Q: What does DFT (r2SCAN) give for C2 Ti1 V1 (No. 166)?
A: The energy of formation is -0.77 eV per atom.

Task: estimate the DFT (r2SCAN) result for CsEr2Cu3Se5 (Cmcm).
Answer: energy of formation -1.31 eV per atom

Q: What does DFT (r2SCAN) give for Au3 Ga5 Sc2 (No. 72)?
A: The energy of formation is -0.48 eV per atom.

Task: estimate the r²SCAN+rVV10 result for Ag4 Hf1 Te4 (No. 121).
Answer: energy of formation -0.32 eV per atom

Task: estimate the DFT (r2SCAN) result for Mn1 P1 Ru1 (No. 62).
Answer: energy of formation -0.67 eV per atom

Task: estimate the DFT (r2SCAN) result for N6 Si1 Sr7 (No. 60).
Answer: energy of formation -0.92 eV per atom

Task: estimate the DFT (r2SCAN) result for Al1 Ge1 V6 (No. 200).
Answer: energy of formation -0.28 eV per atom

Q: What does DFT (r2SCAN) give for B6 Ca1 W2 (No. 71)?
A: The energy of formation is -0.39 eV per atom.

Task: estimate the rev-vdW-DF2 result for Cs2Li2As (R-3m).
Answer: energy of formation -0.47 eV per atom

Task: estimate the DFT (r2SCAN) result for distrontium rhodate (Sr2RhO4) (No. 139).
Answer: energy of formation -2.20 eV per atom

Q: What does DFT (r2SCAN) give for Ca1 Sc2 Se4 (No. 227)?
A: The energy of formation is -1.98 eV per atom.

Q: What does DFT (r2SCAN) give for Mg2 S4 Se1 Zn3 (No. 36)?
A: The energy of formation is -1.22 eV per atom.

Q: What does rev-vdW-DF2 give for As1 In1 Se1 (No. 62)?
A: The energy of formation is -0.32 eV per atom.

Q: What does DFT (r2SCAN) give for Se4 Si1 Y5 (No. 87)?
A: The energy of formation is -1.88 eV per atom.

Task: estimate the r²SCAN+U result for orthorhombic SrCuO2.
Answer: energy of formation -1.99 eV per atom

Q: What does DFT (r2SCAN) give for B2 Pr1 Ru3 (No. 191)?
A: The energy of formation is -0.42 eV per atom.

Q: What does DFT-PBEsol give for tetragonal germanium disulphide (No. 122)?
A: The energy of formation is -0.33 eV per atom.
When GeS2 (phase not stated) is measured, the formation enthalpy is -125.4 kJ/mol (298 K).

Task: estimate the HSEsol result for chalcopyrite-ordered Ga2SbAs.
Answer: energy of formation -0.32 eV per atom

Q: What does r²SCANh give for GeV3O9 (P4/ncc)?
A: The energy of formation is -2.36 eV per atom.

Q: What does DFT (r2SCAN) give for rock-salt yttrium(III) nitride?
A: The energy of formation is -1.95 eV per atom.
Measurements on it find a formation enthalpy of -71.5 kcal/mol (fcc, 298 K).

Q: What does r²SCAN+rVV10 give for As2 S4 Sr1 (No. 1)?
A: The energy of formation is -0.79 eV per atom.

Q: What does r²SCAN+rVV10 give for phosphoryl nitride (PON) (No. 9)?
A: The energy of formation is -1.32 eV per atom.
Experiment gives PON (alloy, I-42d) a formation enthalpy of -371.7 kJ/mol (298 K, high-temperature solution calorimetry in sodium molybdate melt).

Q: What does DFT (r2SCAN) give for Li5 S4 Y1 (No. 71)?
A: The energy of formation is -1.71 eV per atom.

Q: What does DFT (r2SCAN) give for Cd1 S4 Zn3 (No. 215)?
A: The energy of formation is -0.92 eV per atom.

Task: estimate the DFT (r2SCAN) result for Co1 Fe7 (No. 229).
Answer: energy of formation -0.06 eV per atom

Task: estimate the r²SCAN+rVV10 result for KLaTe2 (R-3m).
Answer: energy of formation -1.75 eV per atom

Q: What does r²SCAN+rVV10 give for Pd3 Te1 (No. 82)?
A: The energy of formation is -0.24 eV per atom.

Q: What does DFT (r2SCAN) give for Ga8 O19 Ra8 (No. 12)?
A: The energy of formation is -2.29 eV per atom.

Q: What does r²SCAN+rVV10 give for In6 Se7 (No. 11)?
A: The energy of formation is -0.65 eV per atom.

Task: estimate the rev-vdW-DF2 result for Li5NCl2 (R-3m).
Answer: energy of formation -1.25 eV per atom

Q: What does r²SCAN+rVV10 give for In1 S3 Sn1 (No. 148)?
A: The energy of formation is -0.52 eV per atom.

Q: What does r²SCAN+rVV10 give for Bi1 Nd1 Ni1 (No. 216)?
A: The energy of formation is -0.75 eV per atom.